GFN1-xTB (tight binding) run on SnGe (P3m1) (remark: without LO-TO splitting) finished: highest phonon wavenumber at q = 0 (without LO–TO splitting) = 258 1/cm
optB88-vdW run on SrGe2Br6 (C2/m) (remark: doubtful: it includes the strain energy of another functional's geometry) finished: E_form = -1.39 eV/atom
GGA-PBEsol run on Ru2Ni (P-3m1) finished: atomic volume = 12.6 Å³/atom
GGA-PBEsol run on discandium trisulfide (Sc2S3) (C2/m) finished: atomic volume = 20.4 Å³/atom
LDA run on TiNbMo2 (Fm-3m) finished: calculated band gap E_g = 0.00 eV
LDA run on Zr4AlC2P (P-6m2) finished: electronic density of states near the Fermi level (within about 0.2 eV) = 0.465 states/eV per atom
PET-OMAD-S (machine-learned potential) run on WC-type vanadium(III) nitride (P-6m2) finished: incompressibility = 309 GPa; vs experiment: VN (Fm-3m): bulk modulus 267.7 GPa (film, from elastic constants measured by line-focus acoustic microscopy)
HSE run on Ti3Mo2Pd (P4/mmm) (remark: doubtful: it includes the strain energy of another functional's geometry) finished: E_form = -0.29 eV/atom
PET-OMAD-S (machine-learned potential) run on LaAuInGa2 (Imm2) finished: incompressibility = 78 GPa
r²SCAN run on Ca2Cu2PAs (P-6m2) (remark: without LO-TO splitting) finished: highest phonon wavenumber at q = 0 (without LO–TO splitting) = 268 1/cm
r²SCAN run on InGaAlPTe3 (Cm) finished: mass density = 4.990 g cm⁻³, mean NN distance = 2.539 angstrom, cell parameter a = 13.84 angstrom, b-axis lattice constant = 4.139 angstrom, unit cell dimension c = 7.353 angstrom, interaxial angle β in the conventional cell = 98.98 degrees
GGA-PBEsol run on SrCaNBr (P2/m) finished: transverse wave speed c_T in a polycrystalline solid = 2.829 km s⁻¹, Debye temperature from elastic constants = 333.2 K
GGA-PBEsol run on La4NiPt3Si4 (C2) finished: E_form = -1.05 eV/atom
GGA-PBEsol run on tristrontium diarsenide (Sr3As2) (P-3m1) finished: second-order elastic constant C33 = 34.55 GPa, second-order elastic constant C44 = 28.82 GPa, ν (Hill average) = 0.291, longitudinal wave velocity of the polycrystalline aggregate = 3.705 km s⁻¹, transverse wave speed c_T in a polycrystalline solid = 2.010 km s⁻¹, Debye temperature from elastic constants = 211.3 K
HSE06+BSE run on Li6PO5I (F-43m) finished: binding energy E_b of the lowest-energy direct exciton = 0.710 eV, photon energy of the first optically allowed exciton resonance = 6.222 eV, n(589 nm) with excitonic effects = 1.855
SCAN+rVV10 run on ZrTiSe2S2 (P2/m) finished: atomic volume = 22.4 Å³/atom
r²SCAN run on B20 RuGe, +2% uniaxial strain parallel to [111] finished: wavenumber of the lowest-lying optical phonon at the Brillouin zone centre (negative if imaginary) = 116.8 1/cm
GGA-PBEsol run on RbCdSbBr3Cl3 (P1), +1.6% uniaxial strain parallel to [100] finished: E_strain = 0.348 meV/atom, uniaxial stress σ (positive in tension) = 0.201 GPa
r²SCAN run on HfTaPt10 (C2/m), (001) in-plane biaxial strain of -2% finished: calculated band gap E_g = 0.00 eV
GGA-PBEsol run on Ta3Pd (Cmmm) finished: atomic volume = 16.8 Å³/atom
vdW-DF3-opt2 run on Y2PtPd (Fm-3m) finished: electronic density of states near the Fermi level (within about 0.2 eV) = 0.582 states/eV per atom, average v_F = 6.512 10⁵ m/s
M06-HF run on Li2TaBiO6 (R3), +1.5% equibiaxial strain in (0001), other strain components zero finished: calculated band gap E_g = 9.11 eV
PBEsol+DMFT run on HfNbC (Fmmm) finished: calculated band gap E_g = 0.00 eV
GGA-PBEsol run on HfNb3 (P4/mmm) (remark: without LO-TO splitting) finished: highest phonon wavenumber at q = 0 (without LO–TO splitting) = 192 1/cm
MACE-MPA-0 (machine-learned potential) run on Ag2HgGeS2Te2 (C2), -4.5% uniaxial strain parallel to [010] finished: E_strain = 3.081 meV/atom, uniaxial stress σ (positive in tension) = -0.742 GPa
GGA-PBEsol run on Hg4S2SeTe (Cm) finished: electronic density of states near the Fermi level (within about 0.2 eV) = 0.291 states/eV per atom
GGA-PBEsol run on CaBeSbH (P3m1) finished: atomic volume = 16.7 Å³/atom
SCAN run on B3N2P (I-4m2), at 3 GPa finished: atomic volume = 7.5 Å³/atom
r²SCAN run on paramelaconite (Cu4O3) (remark: without LO-TO splitting) finished: highest phonon wavenumber at q = 0 (without LO–TO splitting) = 673 1/cm; vs experiment: Cu4O3 (I41/amd): highest zone-centre phonon 651 cm⁻¹ (film, micro-Raman)
PBEsol+D4 run on CsRbLi2S2 (P4mm) (remark: without LO-TO splitting) finished: highest phonon wavenumber at q = 0 (without LO–TO splitting) = 394 1/cm
rVV10 run on seleninyl difluoride (SeOF2) (P1) (remark: doubtful) finished: cell parameter a = 3.761 angstrom
r²SCAN run on Cs2FeF5 (P4/mmm) finished: E_form = -2.90 eV/atom